First-principles data

trigonal Zr7N6Cl2 (P-3m1) by r2SCAN -> calculated band gap 0.0 eV
rhombohedral Li2ZnSeS (R3m) by r2SCAN -> calculated band gap 2.6 eV
rhombohedral NaLaSn3Te5 (R3m) by HSE06+D3 -> calculated band gap 0.5 eV
orthorhombic RbTaN2 (Pna21) by DD-r2SCANH with spin-orbit coupling -> calculated band gap 3.8 eV; vs experimental value: RbTaN2 (Pbca): band gap = 2.5 eV (powder, diffuse reflectance)